Calculated properties

Q: What does MACE-MPA-0 (machine-learned potential) give for tetragonal strontium zirconate [I4/mcm]?
A: The total energy with respect to the Pnma structure is 12.35 meV per atom.

Task: estimate the PET-OMat-S (machine-learned potential) result for Nb2TiVO8 [Cm].
Answer: average volume per atom 13.5 Å3/atom

Task: estimate the SevenNet-l3i5 (machine-learned potential) result for CdZnH4 [Cmmm].
Answer: VRH shear modulus G 21.17 GPa and polycrystalline Young's modulus (Hill) 56.18 GPa

Q: What does DFT-PBE give for NiSO4 (nickel sulfate) [Cmcm]?
A: The highest spin moment of any atom is 1.611 μ_B.
Measurements on it find an ordered moment of 2.1 μB (CrVO4 type, for Ni, neutron diffraction).

Q: What does DFT-r2SCAN give for pyrochlore yttrium pyrogermanate [Fd-3m] (+1.2% [111] uniaxial strain)?
A: The average volume per atom is 11.2 Å3/atom.
When unstrained Y2Ge2O7 (P43212) is measured, the volume is 13.01 Å³/atom (295 K, diffraction).

Q: What does PBE0@PBE give for a 2D sheet of Bi3SbSe2Te4 (strained +0.75% along both in-plane axes) (remark: doubtful)?
A: The ionization potential (IP) is 6.31 eV.

Q: What does DFT-PBE give for Li8ZrO6 [R-3]?
A: The crystal density is 2.957 g cm⁻³, the mean nearest-neighbour distance is 1.944 Å, the cell parameter a is 5.508 Å, the lattice constant c is 15.57 Å and the ⟨d⟩ from the Zr site to its 6 NNs is 2.132 Å.
As measured, it has a density of 2.99 g/cm³.

Task: estimate the DFT-PBE result for cubic BaTiO3 [Pm-3m] (+2.4% biaxial strain in the (001) plane).
Answer: computed energy band gap 1.60 eV
Measurements on unstrained BaTiO3 (Pm-3m) find a band gap of 3.41 eV (thermal gap from high-temperature equilibrium conductivity (above 600 C), conductivity minimum vs PO2).

Q: What does WC give for KFeHf2O6 [Amm2] (remark: not the ground state)?
A: The magnetic moment per atom is 0.50 Bohr magnetons per atom.

Q: What does WC give for Hf2ZrGeO8 [Cmmm] (remark: doubtful: it includes the strain energy of another functional's geometry)?
A: The enthalpy of formation is -3.09 eV atom⁻¹.

Task: estimate the PET-OMat-S (machine-learned potential) result for Sr4Ti3O10 [I4/mmm] (+1.6% [100] uniaxial strain).
Answer: average volume per atom 13.1 Å3/atom

Task: estimate the DFT-PBE result for AgTaO3 [Pm-3m] (on the lattice of KTaO3).
Answer: minimum optical phonon frequency ω_min at the Γ point (imaginary modes negative) -93.80 cm-1, mean electronic dielectric constant ε∞ 6.648, directionally averaged long-wavelength refractive index 2.578 and birefringence (ne − no) 0.000

Q: What does DFT-r2SCAN give for Pb4GeSn3 [P2] (-2% [001] uniaxial strain)?
A: The average volume per atom is 36.6 Å3/atom.

Q: What does mBJ give for LiLaTi2O6 [I-42m]?
A: The directionally averaged hole effective mass (harmonic mean) is 2.650 m_0.

Q: What does DFT-PBE give for HfTi2C3 [C2/m] (uniaxial [100] strain of +2%, laterally clamped)?
A: The computed energy band gap is 0.00 eV.

Task: estimate the DFT (LDA) result for WMoO4 [P-6m2].
Answer: directionally averaged hole effective mass (harmonic mean) 0.496 m_0